Calculated properties

With PBE+U, we obtain for O-site P in rutile titanium dioxide (P42/mnm) (1 in 16) (remark: doubtful) a net spin moment of the cell of 1 μB.
Calculations on Ti3Ag (Pm-3m) with SevenNet-l3i5 (machine-learned potential) yield a volume of 17.2 Å³/atom. Experimentally, Ti3Ag (P4/mmm) has a volume of 17.31 Å³/atom (diffraction).
With r2SCAN, we obtain for a (100)-oriented HfSnO4 surface (Cmmm) (6.8 Å film) an electron affinity of 5.63 eV.
Calculations on a neutral interstitial H atom in aluminum (Fm-3m) (27-atom cell) with PBE yield a largest shift of a host atom of 0.104 Å.
With HSE06@PBE, we obtain for a (110)-oriented film of indium arsenide (about 9 Å thick, with Sb for the outermost As) a calculated smallest direct gap of 1.066 eV.
Calculations on WTa2 (Fmmm) with PBE yield a calculated band gap of 0.00 eV.
With MACE-MPA-0 (machine-learned potential), we obtain for Hf4ZrN5 (Immm) a lowest optical phonon at the zone centre (negative if imaginary) of 80.11 cm⁻¹.
Calculations on Sn3SSe5 (Cm) with rev-vdW-DF2 (remark: doubtful: it includes the strain energy of another functional's geometry) yield a formation energy of -0.38 eV/atom.
Calculations on Pd-site Cd (site 1 of 3) in alpha-MgPd3 (4.17% Cd) with r2SCAN yield a lattice constant a of 3.974 Å, a lattice constant c of 15.57 Å, a mean distance from the doped site to its 12 nearest neighbours of 2.825 Å and a change in volume per atom of 1.035 %.
Calculations on a (100)-oriented CuBiOTe surface (P4/nmm) (6.1 Å film) with r2SCAN yield a work function of 3.71 eV.
Calculations on Al3InSe4 (P1) with r²SCAN+D3(BJ) yield a highest zone-centre vibration of the computed cell of 431.9 cm⁻¹.
With PBEsol, we obtain for a (110)-oriented NbTaMo2 surface (Fm-3m) (4.5 Å film) a surface energy of 2.93 J/m2.
Calculations on the (100) surface of PbSiGe2 (Pmn21) (8.4 Å film) with PBE yield an electron affinity of 4.40 eV.
Calculations on LiCaHSiO4 (P21) with MACE-MPA-0+D3(BJ) (machine-learned potential) yield an elastic Debye temperature of 655.4 K.
With r2SCAN, we obtain for Se-site Cl in Sc2O2Se (I4/mmm) (1 in 5) a lattice constant a of 3.625 Å, a lattice constant c of 11.23 Å, a mean distance from the doped site to its 22 nearest neighbours of 3.336 Å and a change in volume per atom of -0.030 %.
Calculations on a (10-10)-oriented Sc2InN3 surface (P-3m1) (14.0 Å film) with PBE yield a calculated band gap of 0.39 eV.
With PBEsol, we obtain for a (110)-oriented LiVF4 surface (I41/a) (6.9 Å film) (remark: doubtful: differences from other cells or methods may come from unequal k-meshes, smearings or other settings) a largest spin moment on one atom of 1.501 μB.
With PBE, we obtain for a neutral In vacancy (site 2 of 2) in Sc4In3N7 (C2/m) (42-atom cell) (remark: doubtful: the moment doesn't fit the electron count, so bands are partly filled on this k-mesh) a net spin moment of the cell of 1.853 μB and a largest spin moment on one atom of 0.318 μB.
Calculations on a neutral Ge vacancy (site 1 of 3) in SiGe7 (R3m) (under +1.6% of biaxial strain in the (111) plane, 32-atom cell) with PBEsol yield a mean outward shift of the defect site's first shell of neighbours of -0.197 Å and a largest shift of a host atom of 0.370 Å.
Calculations on Mg2HgZn3O6 (C2) with mBJ yield an electron effective mass of 0.38 m_e.
With PBE, we obtain for a (010)-oriented titanium monoselenide surface (Pnma) (3.4 Å film) (remark: doubtful: it includes the strain energy of another functional's geometry) a surface energy of 0.56 J/m2.
Calculations on InGaSe2 (Pmn21) with PBE+D3(BJ) yield an electron effective mass of 0.09 m_e.
Calculations on a (010)-oriented PtCu5 surface (Cmmm) (10.8 Å film) with PBEsol (remark: doubtful: the k-mesh, or the interpolation on it, may be too coarse) yield a density of states within about 0.2 eV of the Fermi level of 0.365 states/eV per atom.
With PBE, we obtain for Ni3Al2Sb2 (Cm) a lattice constant a of 11.75 Å, a lattice constant b of 3.943 Å, a lattice constant c of 5.101 Å, a density of 6.902 g/cm³, a mean distance to the nearest neighbour of 2.502 Å and a β of the conventional cell of 105.4 °.
With LDA, we obtain for a (11-20)-oriented WC-type tantalum carbide surface (9.1 Å film) (remark: doubtful: it includes the strain energy of another functional's geometry) a surface energy of 2.97 J/m2. Experiment gives TaC (phase not stated) a mean surface energy of 1.29 J/m² (1373 K).
Calculations on a (11-20)-oriented Al3NP2 surface (P3m1) (5.4 Å film) with PBEsol yield a mean distance to the nearest neighbour of 2.094 Å, a distance between the film's outermost nuclei of 4.349 Å and a shortest distance between two atoms of 1.814 Å.
With PBE, we obtain for wolframite-type scandium niobate (P2/c) a static dielectric constant of 28.3.
Calculations on a (11-20)-oriented Al2CTe surface (R3m) (11.0 Å film) with HSE06@PBE yield a calculated smallest direct gap of 1.351 eV.
With PBE, we obtain for a (11-20)-oriented TaNbCN surface (P3m1) (4.5 Å film) a work function of 4.08 eV.
With HSE06@PBE, we obtain for the neutral O vacancy (next to 1 Al and 1 Ta) in STAS (Sr3Al3Si2TaO14) (46-atom cell) a calculated gap between filled and empty levels of 3.276 eV.
Calculations on a (11-20)-oriented film of sodium bismuth sulfide (about 8 Å thick ({110} on the underlying cubic axes)) with PBEsol yield an electron affinity of 3.03 eV.
With r²SCAN+D3(BJ)+SOC, we obtain for the neutral Te vacancy (next to 2 In and 4 Li) in lithium indium telluride (P4/mmm) (32-atom cell, from the pure elements) (remark: doubtful: it includes the strain energy of another functional's geometry) a formation energy of 0.27 eV.